Formula  Symmetry  Theory  Volume [Å³/atom]  experiment
Ga4Sn3Pb  No. 121  MACE-MPA-0 (machine-learned potential)  24.6  -
MoReS2Se2  No. 187  PBE+D3(BJ)+SOC  18.0  -
rocksalt yttrium monotelluride  -  DFT (PBE)  29.3  volume = 28.30 Å³/atom (diffraction)
Li4Zn2SiGeO8  No. 6  DFT (PBEsol)  10.4  -